We ran r²SCAN+DMFT at 600 K with a fixed double counting, paramagnetic on TiTbSi [P4/nmm] (remark: 4f levels left out; 4f moments left out) and found that its E_g (DMFT, paramagnetic) is 0.0 eV, its m*/m_band (DMFT) is 1.18, its coefficient of the T-linear electronic heat capacity per formula unit in DMFT is 10.3 mJ/(mol K²), its largest single-axis instantaneous local moment from dynamical mean-field theory is 1.62 Bohr magnetons and its largest long-lived local moment along one axis in paramagnetic DMFT is 0.28 Bohr magnetons.
When the (100) surface of Ca4AsCl5 [C2/m] is calculated with r2SCAN meta-GGA, the surface energy per unit area is 0.21 J/m^2.
When the (0001) surface plane of Be3Mo [R-3m] is calculated with r2SCAN meta-GGA, the surface energy per unit area is 2.55 J/m^2.
When filled skutterudite Ru4CeP12 is calculated with r2SCAN meta-GGA, the K_0 is 174 GPa.
When the (0 1 1) surface plane of V2Cu3O8 [P-1] is calculated with r2SCAN meta-GGA, the surface energy per unit area is 0.68 J/m^2.
We ran r2SCAN meta-GGA on CrNb4Si3 [I4/mcm] and found that its magnetic moment is 0.00 Bohr magnetons per atom.
We ran r2SCAN meta-GGA on CuIrB [Fdd2] and found that its formation energy from the elements is -0.21 eV atom⁻¹.
When ZrTa2C2 [C2/c] is calculated with r2SCAN meta-GGA, the formation energy from the elements is -0.71 eV atom⁻¹.
When the (1 0 0) surface plane of A15 GaNb3 is calculated with GGA-PBEsol, the surface energy per unit area is 2.29 J/m^2.
We ran r2SCAN meta-GGA on the (10-1) surface of LiNiO2 [C2/m] and found that its surface energy per unit area is 0.64 J/m^2.
When AlNaS2 [I-42d] is calculated with diffusion Monte Carlo on cohesion (with LDA's fixed nodes), the DMC cohesive energy is 4.10 eV atom⁻¹.
When AgIn2AsTe2 [I-4m2] is calculated with r²SCAN+rVV10, the K_0 is 49 GPa.
We ran r2SCAN meta-GGA on Zn3K2F8 [C2/m] and found that its shear modulus is 15 GPa and its Young's modulus E is 42 GPa.
We ran r²SCAN+rVV10 on cubic InN and found that its average volume per atom is 15.5 Å³/atom. Experimentally, InN (P63mc) has a volume of 15.39 Å³/atom (diffraction).
When calcite-type ZnCO3 is calculated with r²SCAN+rVV10, the K_0 is 142 GPa. In experiments on it, the bulk modulus is 124 GPa (compression equation of state).
When the (2 1 0) surface plane of orthorhombic BeSiN2 is calculated with r²SCAN+rVV10, the surface energy per unit area is 2.94 J/m^2.
We ran r²SCAN+U on Mn2Sb2O7 [C2/m] and found that its average volume per atom is 14.5 Å³/atom. Experimentally, Mn2Sb2O7 (P3121) has a volume of 11.81 Å³/atom (diffraction).
We ran r2SCAN meta-GGA on WC-type MoC and found that its elongation at peak tensile stress is 28 % and its ideal strength under tension parallel to c is 99.7 GPa.
When Al2FeMn [P4/mmm] is calculated with PBEsol+DMFT at 600 K with a fixed double counting, paramagnetic, the E_g (DMFT, paramagnetic) is 0.0 eV, the largest single-axis instantaneous local moment from dynamical mean-field theory is 3.00 Bohr magnetons and the largest long-lived local moment along one axis in paramagnetic DMFT is 2.63 Bohr magnetons.
We ran HSE06 hybrid DFT on CuPt-ordered AlGaAs2 [R3m] and found that its theoretical smallest valence-to-conduction band separation at the same k-point is 1.72 eV.
We ran r²SCAN+rVV10 on the (1 0 0) surface plane of Fe(C4H8O2)Cl2·2H2O [P2_1/c] and found that its surface energy per unit area is 0.22 J/m^2.
We ran r2SCAN meta-GGA on AlCaSi2 [P-3m1] and found that its K_0 is 64 GPa.
When K2ZnCr4O14·2H2O [P-1] is calculated with r²SCAN+rVV10, the magnetic moment is 0.00 Bohr magnetons per atom.
We ran r²SCAN+rVV10 on RhSbS [P2_13] and found that its calculated density is 7.71 g/cm³, its E_hull (compound itself excluded from the hull) is -135 meV/atom and its cohesion energy is 4.59 eV atom⁻¹. Measurements on RhSbS (P213) find a density of 7.79 g/cm³ (pyrite type, 298 K, ordered, X-ray density).
When the (0 0 1) surface plane of Cu2Sr2O5 [Pna2_1] is calculated with r²SCAN+U+rVV10, the surface energy per unit area is 0.87 J/m^2.
We ran r²SCAN+U+rVV10 on erythrite (Co3(AsO4)2·8H2O) and found that its formation energy from the elements is -1.22 eV atom⁻¹.
When NpSr3O6 [R-3] is calculated with r2SCAN meta-GGA, the average volume per atom is 17.3 Å³/atom.
We ran r²SCAN+rVV10 on ZnMg2O3 [Imm2] and found that its calculated density is 3.82 g/cm³, its E_hull (compound itself excluded from the hull) is 109 meV/atom and its cohesion energy is 4.77 eV atom⁻¹.
When the (1 1 0) surface plane of Fe2NiO4 [P4_122] is calculated with r²SCAN+U (remark: may be polar), the surface energy per unit area is 1.64 J/m^2.
We ran r²SCAN+U on Mn3Na2O7 [P-1] and found that its calculated density is 3.91 g/cm³ and its E_hull (compound itself excluded from the hull) is -57 meV/atom.
When Al3Pd2Ti [P4/mmm] is calculated with r2SCAN meta-GGA, the calculated density is 6.36 g/cm³, the E_hull (compound itself excluded from the hull) is 29 meV/atom, the cohesion energy is 4.69 eV atom⁻¹ and the density of states at the Fermi energy is 0.38 per eV per atom.
When SrCo2O4 [P21/m] is calculated with r²SCAN+U, the average volume per atom is 11.1 Å³/atom.